HSE06@PBE run on rutile magnesium fluoride, ε_biax = -1% in the (001) plane finished: theoretical band gap = 9.40 eV [measured: unstrained MgF2 (P42/mnm): band gap = 12.4 eV (reflectance)]
HSE06@PBE run on Ge3Si3N8 [Pm], +1.5% biaxial strain in the (001) plane finished: theoretical band gap = 4.54 eV
LDA run on InGa3N4 [Pmn21] finished: theoretical band gap = 1.09 eV [measured: InGa3N4 (alloy, P63mc): band gap = 2.55 eV (film, 105 nm, 295 K, optical transmission)]
LDA run on Sr2CoO2Br2 [I4/mmm, tetragonal] finished: theoretical band gap = 0.00 eV
HSEsol run on cadmium zinc selenide (Cd4ZnSe5) [I-4m2, tetragonal], uniaxially strained by +1.6% along [001] finished: theoretical band gap = 1.43 eV
HSE06 run on stishovite (SiO2) [P42/mnm], at 9 GPa finished: theoretical band gap = 7.96 eV [measured: SiO2 (P42/mnm) at ambient pressure: optical gap = 8.75 eV (single crystal, 290 K, optical absorption threshold)]
PBEsol run on Ag3In3AuSb [Pmm2] finished: theoretical band gap = 0.00 eV
HSE03 run on Ge2Sb2S5 [Cm] finished: theoretical band gap = 0.32 eV
r2SCAN run on NbMo intermetallic [Cmm2, orthorhombic] finished: theoretical band gap = 0.00 eV
PBE run on thallium magnesium zinc hydride (Tl2MgZnH6) [Fm-3m, cubic], ε_biax = +1.6% in the (110) plane finished: theoretical band gap = 0.75 eV
HSE06@PBE run on GeY2Sb2Te7 [P3m1, trigonal], +3% biaxial strain parallel to (0001), zero out-of-plane strain finished: theoretical band gap = 0.79 eV
rSCAN run on gallium aluminum arsenide (GaAlAs2) [P3m1, trigonal] finished: theoretical band gap = 1.20 eV